DFT results

| Formula | Space group | System | Theory | Remark | Result | expt. |
|---|---|---|---|---|---|---|
| Mg4Rh3Zn | I4/mmm | - | r²SCAN | - | volume 15.1 Å³ per atom | - |
| LaGaBi2 | P6/mmm | (10-10) surface | r2SCAN+rVV10 | - | surface energy 0.97 J/m² | - |
| monoclinic CuZn₂GaS₄ | Cm | (313̄) facet | r²SCAN | - | surface energy 0.54 J/m² | - |
| zircon-type dysprosium arsenate | - | - | r²SCAN | - | bulk modulus 146 GPa | - |
| rhombohedral Mg₂ScCr₃S₈ | R3̄m | - | r²SCAN | the magnetic order is undecided | largest atomic moment 2.79 μB; magnetisation 0.38 T; lead of parallel spins over the best other order -2 meV per magnetic atom | - |
| rhombohedral BaNi₄O₈ | R3̄m | - | a learned potential, on slabs that it relaxed and DFT didn't | - | mean surface energy of the equilibrium shape, from slabs that a learned potential relaxed and DFT didn't 0.88 J/m²; share of the equilibrium shape on its main form of face, from slabs that a learned potential relaxed and DFT didn't 58 %; flatness of the equilibrium shape, from slabs that a learned potential relaxed and DFT didn't 1.15; elongation of the equilibrium shape, from slabs that a learned potential relaxed and DFT didn't 1; sphericity of the equilibrium shape, from slabs that a learned potential relaxed and DFT didn't 0.90 | - |
| orthorhombic Zr₂Ir₃Si₅ | Ibam | (121) facet | r²SCAN | - | work function 3.96 eV | - |
| cubic Cs₂RbYBr₆ | Fm3̄m | - | DD-r2SCANH with spin-orbit coupling | - | excess of the least direct gap over the band gap by DD-r2SCANH 0.00 eV | - |
| Hf3C2N | P-3m1 | dilute Cu solute | r²SCAN | - | heat of solution of Cu 1.96 eV; heat of solution of Cu at saturation 2.20 eV; change of volume by one atom of Cu 9.9 Å³; excess of the heat at saturation over that from the element 0.23 eV | - |
| rhombohedral Hg₅Te₄Se | R3m | (112̄0) facet | r²SCAN | - | ionization potential 5.14 eV | - |
| MgHgCd2Se4 | I-42m | (102) surface | r²SCAN | - | ionization potential 6.00 eV | - |
| tetragonal Sc₅Au₄Tl | P4/mmm | - | r²SCAN | - | energy of formation -0.75 eV per atom | - |
| CeCoGe3 | I4mm | - | r²SCAN | - | shear modulus 56 GPa; Young's modulus 141 GPa | - |
| monoclinic Mg₁₆Ti₇SiO₃₂ | C2 | - | r2SCANh | - | net moment 0.00 μB per atom | - |
| Gd2S3-type scandium oxide | - | NM calculation | r²SCAN | - | density 4.43 g/cm³; cohesive energy 7.01 eV/atom | Sc2O3 (Ia-3): cohesive energy = 7.03 eV per atom (with the zero-point motion left in, extrapolated to 0 K, from enthalpies of formation and atomisation); Sc2O3 (cubic, Ia-3): density = 3.864 g/cm³ (298 K) |
| orthorhombic Ti₃O₃N₂ | Cmcm | neutral N vacancy | r²SCAN | - | change of the net moment by a vacancy 0.00 μB | - |
| LiAgTiF6 | P321 | - | DD-r2SCANH with spin-orbit coupling | - | computed band gap 6.39 eV | - |
| Fe4CoAl2 | R-3m | - | r²SCAN | - | volume 12.0 Å³ per atom | - |
| chalcopyrite AgGaS2 | I-42d | - | an optimally tuned hybrid (PBE-based) | - | tuned share of exact exchange at short range 27.4 %; spread of the Wannier function that it's tuned on 2.10 Å² | - |
| triclinic Mg₂Sn₂(TeO₄)(SO₄)₅ | P1 | - | r2SCANh | - | computed least direct gap 4.32 eV; computed band gap with spin-orbit coupling 4.32 eV; density 3.38 g/cm³; energy above competing phases 42 meV/atom | - |
| β-tungsten disilicide | - | - | a fit to the RPA's screening (on r2SCAN's bands) | - | inverse range of the screening 1.48 Å⁻¹ | - |
| Hf4C3N | R-3m | - | r²SCAN | - | volume 12.3 Å³ per atom | - |
| rhombohedral Ag₈BiTe₆ | R3̄ | neutral Ag vacancy, Ag-rich growth conditions | r2SCAN+rVV10 | - | defect formation energy 0.71 eV | - |
| BaSr4O5 | I4/m | - | r²SCAN | - | shear modulus 53 GPa; Young's modulus 133 GPa | - |